DFT results

Formula	Space group	Functional	Volume [Å³ per atom]	lab value
MgAu2Al	Fm-3m	DFT (r2SCAN)	16.6	-
PbTiO3	R3m	rMS-RPBEl	12.8	PbTiO3 (P4mm): volume = 12.66 Å³/atom (90 K, diffraction)